At the WC level, Y4AuZn (space group P4/mmm) shows a volume per atom of 25.1 Å3/atom. According to HSE, MgY3GaSi (space group I4/mmm) has a volume per atom of 23.7 Å3/atom. In experiments on unstrained WN (P-6m2), the volume is 10.23 Å³/atom (diffraction). According to r²SCAN, δ-tungsten mononitride (-1% (10-10) biaxial strain) has a volume per atom of 10.0 Å3/atom. Measurements on C5H3ClN2O2 (P1) at ambient pressure find a volume of 11.50 Å³/atom (100 K, diffraction). According to rVV10, C5H3ClN2O2 (space group P1) (at 2 GPa) has a volume per atom of 10.2 Å3/atom. According to rVV10, Hg3As2I2 (space group C2/m) (pressure: 3 GPa) has a volume per atom of 29.7 Å3/atom. According to PET-OMat-S (machine-learned potential), MgZn6Te7 (space group R3m) has a volume per atom of 30.2 Å3/atom. According to MS0, MnCoPtAl (space group F-43m) has a volume per atom of 13.1 Å3/atom. At the PET-MAD-S 1.6 (machine-learned potential) level, magnesium tin nitride (space group I-42d) (-1% axial strain in the [100] direction) shows a volume per atom of 14.0 Å3/atom.